PBEsol predicts that a HfO<sub>2</sub>(100) slab (P4<sub>2</sub>/nmc) (14.2 Å film) has a ⟨d<sub>NN</sub>⟩ of 2.024 Å, a separation of the film's two opposite outermost atomic planes of 13.01 Å and a minimum interatomic distance of 1.988 Å.
PBE gives a Zr<sub>2</sub>GaBi(010) slab (Amm2) (5.9 Å film) a workfunction of 3.79 eV.
PBE predicts that ordered PbTe<sub>0.75</sub>Se<sub>0.25</sub> (Pm-3m) has a volume per atom of 34.2 Å³ per atom.
PBE predicts that a (110) film of In2TeSe (about 9 Å thick ({100} on the underlying cubic axes), with Mn for the outermost In) has a magnetic moment of 0.78 Bohr magnetons per atom.
As measured, NbCrN (P4/nmm) has a volume of 11.36 Å³/atom (diffraction). PBEsol gives Z-phase NbCrN a volume per atom of 10.9 Å³ per atom.
HSE06 gives a neutral native aluminum interstitial in Al<sub>3</sub>AsSb<sub>2</sub> (P-4m2) (24-atom cell) (remark: doubtful: the step to a band edge, which was taken from another method's bands, may not hold here) a theoretical HOMO-LUMO energy gap ΔE<sub>HL</sub> of 0.000 eV.
When LaCu2Sn2 (P4/nmm) is measured, the volume is 20.94 Å³/atom (diffraction). PET-MAD-S 1.6 (machine-learned potential) predicts that LaCu<sub>2</sub>Sn<sub>2</sub> (P4/nmm) has a volume per atom of 21.3 Å³ per atom.
Experiment gives K2NiF4 (K2NiF4 type, I4/mmm) an ordered moment of 2 μB (for Ni). r2SCAN gives K2NiF4 (Fmmm) a largest local magnetic moment (spin contribution) of 1.708 μB.
vdW-DF-C09 predicts that the (111) surface plane of awaruite (Ni<sub>3</sub>Fe) (8.1 Å film) has a workfunction of 5.08 eV.
SCAN gives a neutral missing silicon atom (site 2 of 6) in SnGeSi<sub>10</sub> (Cm) (36-atom cell, from the pure elements) (remark: doubtful: it includes the strain energy of another functional's geometry) a defect formation energy of 2.52 eV.
PET-OMAD-S (machine-learned potential) gives ordered Sn<sub>0.5</sub>Ge<sub>0.5</sub>SeS (P2/m) (remark: doubtful: it includes the strain energy of another functional's geometry) a mixing energy relative to SnGeSe<sub>4</sub> and SnGeS<sub>4</sub> in the P2/m structure of -0.117 meV/atom.
TPSS gives a B1 AgCl(001) slab (13.6 Å film) (remark: doubtful: it includes the strain energy of another functional's geometry) a surface energy γ of 0.10 J/m^2.